Q: What does DFT-r2SCAN give for CuFeP6 [C2/m]?
A: The interband ε2 (3 eV) is 17 and the interband ε2 (5 eV) is 13.

Q: What does DFT-r2SCAN give for Ga2CrMo5 [P-4m2]?
A: The magnetisation is 0.081 T and the spin polarisation at Fermi level is 19 %.

Q: What does DFT-r2SCAN give for Nb2Rh3Ir3 [Pmmm]?
A: The mean Bader basin volume (Nb) is 11.4 Å³, the mean Bader basin volume (Rh) is 14.7 Å³ and the mean Bader basin volume (Ir) is 16.8 Å³.

Task: estimate the DFT-r2SCAN result for Hf3SrAs4 [P63/mmc].
Answer: nearest neighbours (Hf–As) 2.71 Å and nearest neighbours (Sr–As) 3.07 Å

Task: estimate the r2SCAN+rVV10 result for NbTe4Br [C2/c].
Answer: mean Bader charge (Nb) 1.23 e, mean Bader charge (Te) -0.18 e and mean Bader charge (Br) -0.53 e

Task: estimate the r2SCAN+rVV10 result for BiLa4TeS2 [Imma].
Answer: volume 29.9 Å³ per atom

Q: What does DFT-r2SCAN give for SnNiPt2 [P4/mmm]?
A: The interband ε2 (0.5 eV) is 26, the interband ε2 (0.75 eV) is 30, the interband ε2 (1 eV) is 37, the interband ε2 (1.25 eV) is 43, the interband ε2 (1.5 eV) is 49 and the interband ε2 (2 eV) is 42.

Q: What does r2SCAN+U give for NiSnTeO6 [P-31c]?
A: The largest spin moment within a sphere is 1.69 μB.

Q: What does DFT-r2SCAN give for Ga3CuCe [I4mm]?
A: The formation energy is -0.57 eV per atom.

Task: estimate the DFT-r2SCAN result for Sn7Co2La3 [Cmmm].
Answer: volume 24.7 Å³ per atom
Experimentally, Sn7Co2La3 (Cmmm) has a volume of 24.28 Å³/atom (diffraction).

Q: What does DFT-r2SCAN give for Fr2AmB2O7 [C2/c]?
A: The mean Bader charge (Fr) is 0.91 e, the mean Bader charge (Am) is 2.64 e, the mean Bader charge (B) is 2.41 e and the mean Bader charge (O) is -1.33 e.

Task: estimate the r2SCAN+rVV10 result for C21H14INO2S [P-1].
Answer: energy above hull 280 meV/atom, cohesive energy 5.24 eV/atom, density 1.75 g/cm³ and formation energy with spin-orbit coupling -0.003 eV/atom